Calculated properties

an optimally tuned hybrid with spin-orbit coupling gives InAl3P4 in P-43m a calculated band gap of 2.58 eV.
DD-RSH-CAM with spin-orbit coupling predicts that In2S3 in I41md has a calculated band gap of 3.72 eV. Experiment gives In2S3 (I41/amd) a band gap of 2.1 eV.
HSE06 predicts that Ba2AgTeO6 in I4/m has a calculated band gap of 1.51 eV.
HSE06 gives La2CoGaO6 in R-3 a calculated band gap of 3.71 eV.
G0W0 with spin-orbit coupling gives Sr3Ta2O8 in I4_1/a a calculated band gap of 6.41 eV.
G0W0 with spin-orbit coupling gives ottemannite ditin trisulfide in Pnma a calculated band gap of 1.25 eV. When it is measured, the band gap is 1.1 eV (single crystal, XPS and inverse photoemission).
HSE06 predicts that Li2MgCdP2 in P-4m2 has a calculated band gap of 2.06 eV.
r2SCANh gives Ag2BeSiTe4 in I-42m a calculated band gap of 0.94 eV.